1. BiIO3Ra2 [R-3, no. 148]: DFT-r2SCAN least direct gap in r2SCAN, from whose bands the model starts 4.14 eV
2. NaCl-type BaO: DFT-r2SCAN least direct gap in r2SCAN, from whose bands the model starts 2.38 eV; vs experimental value: smallest direct gap = 3.98 eV (NaCl type, single crystal, 2 K, direct gap at X point)
3. CaOSZn [P63mc, no. 186]: DFT-r2SCAN least direct gap in r2SCAN, from whose bands the model starts 3.39 eV; vs experimental value: optical gap = 4.5 eV (the peak of the host exciton's band, not its onset, at 10 K, by luminescence excitation spectroscopy, on a powder)
4. AlO6TeY [P312, no. 149]: DFT-r2SCAN least direct gap in r2SCAN, from whose bands the model starts 4.82 eV
5. KNa5O3 [P3m1, no. 156]: DFT-r2SCAN least direct gap in r2SCAN, from whose bands the model starts 1.92 eV